formula	symmetry	system	method	remark	calculated minimum direct band gap [eV]	measured
B<sub>3</sub>BiAsSb (11-20)	P3m1	3.7 Å slab	DFT (PBEsol)	-	1.182	-
B4 magnesium selenide (11-20)	-	8.4 Å slab	HSE06@PBE	-	3.789	bulk MgSe (zinc blende, F-43m): band gap 4.05 eV (300 K)
half-Heusler TiCoSb	F-43m	(110) surface, 10.4 Å film	r2SCAN meta-GGA	-	0.326	-
Zn<sub>5</sub>S<sub>4</sub>Te (100)	I-4m2	7.8 Å slab	HSEsol	doubtful: the cells may differ in a second way, such as a distortion that only some of them made, so their differences needn't come from the stated change	2.365	-
YAl<sub>2</sub>N<sub>3</sub> (110)	Cmc2<sub>1</sub>	5.0 Å slab	HSE06@PBE	-	2.687	-
La<sub>2</sub>YLuO<sub>6</sub> (11-20)	P3m1	5.7 Å slab	WC	-	3.130	-
Pb<sub>2</sub>SnSeTe<sub>2</sub> (100)	Imm2	4.4 Å slab	HSE06 hybrid DFT	-	1.491	-
gallium(III) sulfide (Ga<sub>2</sub>S<sub>3</sub>)	R-3	(11-20) face, 6.2 Å slab	HSE06@PBE	doubtful: the cells may differ in a second way, such as a distortion that only some of them made, so their differences needn't come from the stated change	3.293	bulk Ga2S3 (Cc): band gap 3.2 eV
SnGeBi<sub>4</sub>Te<sub>8</sub>	P-1	ultrathin sheet, 2-layer-thick film	DFT-LDA	-	0.552	-
HZO (HfZrO<sub>4</sub>)	Pmmn	(010) face, 7.2 Å slab	HSE06@PBE	-	5.501	-
antimony triselenide (Sb<sub>2</sub>Se<sub>3</sub>)	Pnma	-	PBE+D4	-	0.819	smallest direct gap 1.17 eV (orthorhombic, 298 K)
copper gallium sulfide (CuGaS<sub>2</sub>)	P3m1	(11-20) face, 3.7 Å slab	DFT (PBEsol)	-	2.035	bulk CuGaS2 (chalcopyrite, I-42d): band gap 2.4 eV (direct)
LuScAlN<sub>3</sub> (010)	Imm2	4.5 Å slab	DFT (PBE)	-	1.042	-
CdZnTe<sub>2</sub>	P3m1	-	PBE0@PBE	-	2.186	-
Cd3SSeTe	Imm2	(100) surface, 6.6 Å film	DFT (PBEsol)	-	1.172	-
In2GaPAs2	Cm	(010) surface, 6.2 Å film	PBE0@PBE	-	2.167	-
MgCdSe<sub>2</sub> (11-20)	P3m1	6.4 Å slab	DFT (PBEsol)	-	2.181	-
sodium hydride (NaH)	Fm-3m	(001) face, 21.6 Å slab	HSE06@PBE	-	4.624	-
Si<sub>2</sub>P<sub>2</sub>S	Cmc2<sub>1</sub>	-	HSE06 hybrid DFT	-	2.167	-
Sn4Se5S3	Cm	-	HSE06@PBE	-	1.492	-
GeBi<sub>2</sub>Te<sub>4</sub>	R-3m	-	rev-vdW-DF2	-	0.560	band gap 0.23 eV
MgHf<sub>2</sub>N<sub>3</sub>I (110)	P4/mmm	6.7 Å slab	DFT-LDA	-	0.243	-
NaSb (001)	P2<sub>1</sub>/c	11.2 Å slab	HSE06@PBE	-	1.365	bulk NaSb (P21/c): band gap 0.82 eV
GaAlO3	R-3	(11-20) surface, 4.9 Å film	HSE06@PBE	-	3.809	GaAlO3 (alloy, R-3c): band gap 6.45 eV (film, XPS energy-loss onset)
magnesium niobate (MgNb<sub>2</sub>O<sub>6</sub>)	P-42<sub>1</sub>m	-	HSE06@PBE	-	4.559	MgNb2O6 (Pbcn): optical gap 4.2 eV (single crystal, 15 K, optical absorption edge)
wurtzite CdSe	P63mc	(10-10) surface, 14.9 Å film	HSE06@PBE	-	1.805	bulk CdSe (P63mc): band gap 1.7 eV (300 K)
θ-aluminum oxide (100)	C2/m	11.6 Å slab	HSEsol	-	6.118	bulk Al2O3 (α, R-3c): band gap 8.8 eV (300 K)
SnSi2Ge3	Cm	(010) surface, 8.1 Å film, hydrogen-capped	DFT (PBEsol)	-	1.064	-
1T-SnSe2	P-3m1	sheet, 2 layers	HSEsol	-	1.564	bulk SnSe2 (CdI2 type (C6), P-3m1): smallest direct gap 1.62 eV (direct transition, optical absorption)
sodium bismuth tetrafluoride (11-20) surface	R-3m, rhombohedral	6.0 Å thick film	HSE06@PBE	-	5.259	-
chalcopyrite CuGaSe2	I-42d	(110) surface, 10.0 Å film	PBE+U	-	1.451	bulk CuGaSe2 (I-42d): band gap 1.69 eV (295 K, E0(A) transition)
rutile titanium dioxide (100)	P4<sub>2</sub>/mnm	6.9 Å slab	DFT (PBE)	-	2.134	bulk TiO2 (rutile, P42/mnm): smallest direct gap 3.2 eV